Simulation summary

Ca8Mn3N8 (C2/m) was studied in r2SCAN, where its theoretical band gap equals 0.00 eV.

Be15SnSe8S8 (Fmm2) was studied in r2SCANh, where its theoretical band gap equals 1.37 eV.

BiAlTeO6 (P-31c) was studied in HSE06, where its theoretical band gap equals 3.76 eV.

BaGdO3 (R-3c) was studied in HSE06, where its theoretical band gap equals 0.00 eV.

Within HSE06, hafnium pentatelluride (Cmcm) is found to have a theoretical band gap of 0.00 eV. As measured, HfTe5 (Cmcm) has a band gap of 0.03 eV (single crystal, 185 K, ARPES).

Li2C2O4 (P21/c) was studied in HSE06, where its theoretical band gap equals 5.10 eV.

Within r2SCAN, Cs3Mg2F7 (I4/mmm) is found to have a theoretical band gap of 7.47 eV.

Within HSE06, La3BiSe6 (Cmc21) is found to have a theoretical band gap of 2.03 eV.